Calculated properties

Formula & Space group & Case & Method & Remark & Result & expt. \\
\hline
CoGe$_2$ & P4$_2$/mnm & (001) biaxial strain, ε = +1% & PBEsol & - & theoretical band gap 0.00 eV & unstrained CoGe2 (phase not stated): band gap = 0 eV (metallic, no gap) \\
TaCs3O4 & I-42m, no. 121 & - & rSCAN & - & hole mass (harmonic mean over directions) 2.606 m_e & - \\
TiBr2Cl & Ama2 & - & HSE12 & - & net magnetic moment 0.06 μB per atom & - \\
Bi$_2$CdS$_4$ & R$\bar{3}$m & -1.5% strain applied along the [1$\bar{1}$00] axis & HSE06+D3 & - & theoretical band gap 1.70 eV & - \\
orthorhombic SnS & Pnma & (001) biaxial strain, ε = +1.6% & LDA & - & theoretical band gap 1.00 eV & unstrained SnS (orthorhombic, Pnma): band gap = 1.09 eV (300 K) \\
MgPbSeTe & P2/m & - & HSE06 & - & theoretical smallest direct gap 0.873 eV & - \\
Ga$_2$In$_2$Au$_7$ & C2/m & (001) biaxial strain, ε = -1.5% & HSE06 & doubtful & energy relative to the unstrained cell 3.006 meV/atom & - \\
Hg$_2$CdS$_2$Se & Cmc2$_1$ & - & MS2 & doubtful: it includes the strain energy of another functional's geometry & formation energy -0.28 eV per atom & - \\
Hf$_3$Ca$_4$O$_{10}$ & I4/mmm & - & MACE-MPA-0 (machine-learned potential) & - & volume 14.0 Å³ per atom & - \\
Pd$_2$Ba$_3$P$_4$ & C2/m & - & PBEsol & - & volume 23.1 Å³ per atom & - \\
CrNb$_3$MoN$_5$ & Imm2 & - & SevenNet-l3i5 (machine-learned potential) & - & formation energy -0.64 eV per atom & - \\
dry ice (CO$_2$) & - & external pressure of 1.5 GPa & MS2 & doubtful & hole mass (harmonic mean over directions) 4.291 m_e & - \\
simple hexagonal Si & P6/mmm & started as P6/mmm & GFN1-xTB (tight binding) & - & density of states within about 0.4 eV of the Fermi level 0.529 states/eV per atom & - \\
Zn$_2$CdMgO$_4$ & R3m & (11$\bar{2}$0) biaxial strain, ε = +1% & PBEsol & - & hole mass (harmonic mean over directions) 0.427 m_e; energy relative to the unstrained cell 1.439 meV/atom; mean in-plane stress, positive in tension 1.963 GPa & - \\
Al$_3$RhMg$_2$ & R$\bar{3}$m & external pressure of 10 GPa & r²SCAN & - & density of states within about 0.2 eV of the Fermi level 0.275 states/eV per atom; shear modulus (Hill average) 86.66 GPa; Young's modulus (Hill average) 215.7 GPa; elastic constant C11 243.5 GPa; elastic constant C12 79.98 GPa; elastic constant C13 80.78 GPa & - \\
AlCd$_2$NS$_2$ & Cmc2$_1$ & keeping the Zn$_2$AlNS$_2$ lattice & GW (G0W0 from r²SCAN) & - & theoretical band gap 3.34 eV & - \\
Pd$_3$Ni$_3$V$_2$ & Fmmm & - & PBEsol & - & lowest optical phonon at the zone centre (negative if imaginary) 71.45 cm⁻¹ & - \\
C$_6$H$_{14}$F$_2$N$_2$O$_{10}$Sn$_2$ & P$\bar{1}$ & - & r²SCAN+rVV10 & - & volume 9.4 Å³ per atom & volume = 9.83 Å³/atom (diffraction) \\
Ir$_6$CrV & P4/mmm & - & LDA & doubtful: it includes the strain energy of another functional's geometry & formation energy -0.32 eV per atom & - \\
CoPd$_8$Fe$_2$ & C2/m & - & MACE-MPA-0 (machine-learned potential) & without LO-TO splitting & highest zone-center phonon frequency 208 cm⁻¹ & - \\
Zn$_3$Hg$_3$CdS$_7$ & R3m & - & PBEsol & doubtful: the gap is so narrow that the bands may be inverted & hole mass (harmonic mean over directions) 0.157 m_e & - \\
AlSH & P-6m2 & - & TM & - & formation energy -0.22 eV per atom & - \\
BaWP3 & C2/m & - & LDA & doubtful: it includes the strain energy of another functional's geometry & formation energy -0.41 eV per atom & - \\
Hf5Al2N3 & R-3m & -1% uniaxial strain along [11-20] & PBEsol & - & density of states within about 0.2 eV of the Fermi level 0.342 states/eV per atom; energy relative to the unstrained cell 1.449 meV/atom; uniaxial stress, positive in tension -3.123 GPa & - \\